DFT results

Task: estimate the GGA-PBEsol result for Hg3TeS2 (space group No. 5).
Answer: orientationally averaged effective hole mass (harmonic average) 1.004 m_0, Voigt–Reuss–Hill shear modulus 12.29 GPa, Hill Young's modulus EH 30.72 GPa, Poisson's ratio (Hill) 0.249 and longitudinal acoustic velocity (polycrystalline average) 2.084 km s⁻¹

Task: estimate the r2SCAN+rVV10 result for MgHg2S3 (space group P3m1).
Answer: orientationally averaged effective hole mass (harmonic average) 0.212 m_0

Task: estimate the HSE03 result for t-LaVO4.
Answer: calculated energy band gap 4.26 eV
As measured, LaVO4 (monoclinic monazite, P21/c) has a band gap of 3.5 eV (powder).

Task: estimate the HISS+SOC result for ordered In0.5Ga0.5 (space group No. 227) (remark: doubtful).
Answer: average Fermi velocity 11.96 10⁵ m/s

Q: What does HSE06 give for Ba3SiO (space group No. 74)?
A: The CBM effective mass is 0.19 m_0.

Task: estimate the r²SCAN result for SrTiIrIn (space group F-43m) (remark: without LO-TO splitting).
Answer: highest phonon wavenumber at q = 0 (without LO–TO splitting) 203 cm⁻¹

Q: What does rev-vdW-DF2 give for In3BN4 (space group P-43m)?
A: The softest optical mode frequency at q = 0 (negative if unstable) is 119.6 cm⁻¹.

Task: estimate the AM05 result for HfTiSnO6 (space group No. 149).
Answer: highest Gamma-point phonon wavenumber of the calculated cell 708.6 cm⁻¹

Task: estimate the MS0 result for HfZrN2O (space group No. 107) (9 GPa).
Answer: V/N 16.5 Å3/atom

Q: What does HSE06 give for MoRh2Al3 (space group No. 123)?
A: The bulk elastic modulus is 205 GPa.

Q: What does r²SCAN give for Cs2SrPb2Se4 (space group No. 12) (biaxially strained by -0.5% in the (001) plane)?
A: The V/N is 36.9 Å3/atom.

Task: estimate the GGA-PBEsol result for Nb2S5 (space group No. 43) (remark: doubtful).
Answer: orientationally averaged electronic relative permittivity εr,∞ 9.834 and mean long-wavelength refractive index 3.136